compound & symmetry & system & method & atomic volume [Å3/atom] & experimental value \\
\hline
TlNi3S3 & R-3 & - & r2SCAN & 18.7 & - \\
NpAs$_{2}$ & P4/nmm & - & r²SCAN+rVV10 & 21.7 & volume = 20.95 Å³/atom (diffraction) \\
pyrochlore Pr$_{2}$Zr$_{2}$O$_{7}$ & - & - & HSE06 & 14.1 & - \\
ThGeTe & I4/mmm & - & r2SCAN & 27.4 & - \\
Ag$_{8}$Ga(BC$_{4}$N$_{4}$)$_{7}$(CN)$_{4}$ & R3 & non-spin-polarized & r2SCAN & 19.1 & - \\
Ba$_{3}$Pd$_{4}$Bi$_{4}$ & Immm & - & r²SCAN+rVV10 & 28.9 & - \\
BaPbO$_{2}$ & C2/c & - & vdW-DF-cx & 19.5 & - \\
Li$_{3}$Nd$_{3}$Mo$_{2}$O$_{12}$ & Ia$\bar{3}$d & - & r2SCAN & 12.1 & - \\
BaSrGdBiO$_{6}$ & P$\bar{1}$ & - & r²SCAN+rVV10 & 15.5 & - \\
NbMn$_{3}$Pd$_{12}$ & P4/mmm & - & r2SCAN & 15.1 & - \\
Ba$_{2}$LuTaO$_{6}$ & Fm$\bar{3}$m & - & HSE06 & 14.7 & - \\
Zr$_{3}$BeO & Cmcm & - & r2SCAN & 15.9 & - \\